Crystal & Symmetry & System & experiment & Theory & Volume [Å³ per atom] \\
\hline
RuPdCuGa & Pmmm & - & - & PET-OMAD-S (machine-learned potential) & 13.1 \\
Ga5In2As4Sb3 & R3m & - & - & SOGGA11 & 27.1 \\
BaSe2S & P-421m & [100] axis strained uniaxially by -3% & - & HSE06 & 27.9 \\
Hf3Zr2SSe9 & P3m1 & - & - & r2SCAN+rVV10+SOC & 25.1 \\
ZnTe & C2/m & - & ZnTe (F-43m): volume 28.22 Å³/atom (diffraction) & r2SCAN+D3(BJ) & 27.9 \\
boron tribromide (BBr3) & P63/m & - & volume 30.65 Å³/atom (diffraction) & HSE06+D3 & 34.8 \\
CaScPt2Al & I-4m2 & - & - & r2SCAN & 20.4 \\
cesium pentafluoroaluminate (Cs2AlF5) & P4/mmm & - & Cs2AlF5 (Pmn21): volume 19.29 Å³/atom (295 K, diffraction) & PET-MAD-S 1.6 (machine-learned potential) & 20.6 \\
Ni2Al & Cmc21 & 5 GPa & - & MACE-MPA-0 (machine-learned potential) & 11.6 \\
NbMoSi4 & C2/m & - & - & r2SCAN+D3(BJ) & 13.8 \\
LuMo5 & P4/mmm & [100] axis strained uniaxially by -0.5% & - & PBEsol & 16.5 \\
Cd2GeSiBi4 & I-4 & 3 GPa & - & PET-OMat-S (machine-learned potential) & 33.3 \\